[PET-OMat-S (machine-learned potential)] Na2La2Ti3O10 (I4/mmm), at 2 GPa: average volume per atom = 12.5 Å³/atom [experiment: Na2La2Ti3O10 (I4/mmm) at ambient pressure: volume 12.36 Å³/atom (diffraction)]
[PBEsol] MgCdS2 (R-3m), -1.5% biaxial strain in the (0001) plane: electron effective mass = 0.28 m_0
[mBJ] ordered Cd0.5Zn0.5SiO3 (R3, No. 146): theoretical VBM–CBM gap = 5.07 eV
[GFN1-xTB (tight binding)] ordered MoS0.5Se1.5 (P-3m1, No. 164), P-3m1 order with 20% unlike pairs (remark: doubtful: it relaxed to a cell whose proportions differ from the given one's by over 8%): energy per atom referenced to the P3m1 atomic arrangement = 1.745 meV atom⁻¹
[PET-OMAD-S (machine-learned potential)] MgZnO2 (R-3m), -1% uniaxial strain along [1-100]: lowest Γ-point phonon frequency excluding acoustic modes (imaginary reported as negative) = 168.2 1/cm
[PBEsol] CrN (I4/mmm, No. 139), +2.4% biaxial strain in the (001) plane: magnetic moment = 0.00 Bohr magnetons per atom
[PBEsol] AlGaO8Sc2Si (Cm, No. 8), +2% biaxial strain in the (010) plane, other dimensions held: electron effective mass = 0.82 m_0
[SCAN] ordered PbHf0.5Zr0.5O3 (Fm-3m, No. 225) (remark: doubtful): hole effective mass (harmonic mean over directions) = 1.565 m_0